DFT results

Formula  Symmetry  System  Functional  Remark  top zone-centre optical mode [1/cm]  measured
CaClO$_{6}$Rh  P312, trigonal  -  PBEsol  without LO-TO splitting  717  -
RbKPdC2  P3m1  -  vdW-DF-C09  without LO-TO splitting  1829  RbKPdC2 (alloy, P-3m1): highest zone-centre phonon 1842 cm⁻¹ (Raman)
Mg$_{2}$O$_{7}$V$_{2}$  C2/m, monoclinic  (100) biaxial strain, ε = -1.5%  r²SCAN  without LO-TO splitting  947  -
NTiZr$_{2}$  Immm, orthorhombic  -  PET-MAD-S 1.6 (machine-learned potential)  without LO-TO splitting  638  -
h-BN-type MgO  -  -  r²SCAN  without LO-TO splitting  558  MgO (rocksalt, Fm-3m): highest zone-centre phonon 396.5 cm⁻¹ (single crystal, 295 K, infrared reflectance)
Ag$_{2}$PdZr  I4/mmm, tetragonal  -  SevenNet-l3i5 (machine-learned potential)  without LO-TO splitting  179  -
Co$_{3}$Ga$_{2}$V  P4/mmm, tetragonal  -  HSEsol  without LO-TO splitting  337  -
MoNi$_{2}$  Immm, orthorhombic  keeping the MoPt$_{2}$ lattice  PET-MAD-S 1.6 (machine-learned potential)  without LO-TO splitting  165  -
ordered Cd$_{0.4}$Hg$_{0.6}$S$_{0.2}$Te$_{0.8}$  Cm, monoclinic  uniaxially strained by -0.8% along [010]  r²SCAN  without LO-TO splitting  254  -
AlIrLa  P-62m, hexagonal  -  SevenNet-0 (machine-learned potential)  without LO-TO splitting  289  -
Cu$_{4}$ScTiZr$_{6}$  I4mm, tetragonal  (001) biaxial strain, ε = +1.2%  SevenNet-l3i5 (machine-learned potential)  without LO-TO splitting  204  -
ZnGaPS  R3m  -  PBEsol  without LO-TO splitting  373  -
ordered AlP$_{0.8}$Sb$_{0.2}$  R3m, rhombohedral  -  PBEsol  without LO-TO splitting  443  -
ScPo  P63/mmc  -  r²SCAN  without LO-TO splitting  183  -
Cs2KIrO6  Fm-3m  -  MACE-MPA-0+D3(BJ) (machine-learned potential)  without LO-TO splitting  752  -
Ir$_{3}$V  Pm-3m, cubic  -  HSE12+SOC  without LO-TO splitting  199  -